Ni₄BeB (P4/mcc) by r²SCAN → energy of formation -0.27 eV/atom
Ni₂F₇ (I4/mmm) by r²SCAN → energy of formation -1.64 eV/atom
RbBiCo2O6 (P312), no spin by r²SCAN+rVV10 → bulk modulus 70 GPa
CsNbBr₃ (P-6m2) by r²SCAN+rVV10 → energy of formation -1.37 eV/atom
Gd₂Pt₁₇ (R-3m) by GGA-PBE → volume 18.0 Å³/atom
BaMnNiAs2 (P4/nmm) by r²SCAN → largest atomic moment 3.92 μB, magnetisation 0.00 T, size of the spin polarisation at Fermi level 0.0 %, lead of parallel spins over the best other order -437 meV per magnetic atom
Bi₂Se₂S (Pnma) by r²SCAN+rVV10 → energy of formation -0.43 eV/atom
Rb₂HgNiCl₆ (C2/m) by r²SCAN+rVV10 → net moment 0.00 μB/atom
MnU₂O₂Te₂ (P-4m2), element: Mn by PET-OMat, harmonic (on a structure that the potential relaxed and DFT didn't) → lowest optical phonon at Γ (negative if imaginary) by a learned potential 62 cm⁻¹, highest phonon at Γ without the LO shift by a learned potential 392 cm⁻¹
NaPt3O4 (Pm-3n) by GGA-PBE → volume 11.9 Å³/atom; vs measured: volume = 11.51 Å³/atom (diffraction)
YMgAl (Imma) by r²SCAN → calculated band gap 0.00 eV
cryolite-type sodium hexafluorovanadate(III) by r²SCAN+U → density 3.15 g/cm³, energy above competing phases -21 meV/atom; vs measured: density = 3.09 g/cm³ (cryolite, powder)
CeBC3 (Pbam) by GGA-PBE → net moment 0.11 μB/atom
BaNd₂NiO₅ (Immm) by GGA-PBE (remark: 4f moments left out) → largest atomic moment 1.39 μB, magnetisation 0.00 T, lead of parallel spins over the best other order -133 meV per magnetic atom
CaLu₂O₄ (Fd-3m) by DD-r²SCANH with spin-orbit coupling → excess of the least direct gap over the band gap by DD-r2SCANH 0.07 eV
CsRbI₂ (R-3m) by GGA-PBE → energy of formation -1.54 eV/atom
bromine trifluoride (Cmc2₁) by r²SCAN+rVV10 → energy of formation -0.96 eV/atom
Hf₅Zr₄C (R-3m), no spin by r²SCAN → energy of formation -0.16 eV/atom
Cs₄CrReP₄ (C2/m) by r²SCAN+rVV10 → volume 32.3 Å³/atom
SrNdON (P2₁/c) by GGA-PBE → volume 17.6 Å³/atom
Hf₃NiCu₂Ga₃ (P-62m) by r²SCAN → net moment 0.00 μB/atom
RbLi(NO₃)₂ (P1) by r²SCAN → energy of formation -1.00 eV/atom
Hf₃BeIn (Pm-3m) by r²SCAN → density 10.69 g/cm³, energy above competing phases 232 meV/atom, cohesive energy 5.03 eV/atom, states at Fermi level 0.70 per eV per atom
Li2Ca2Mg15 (R-3m) by r²SCAN → net moment 0.00 μB/atom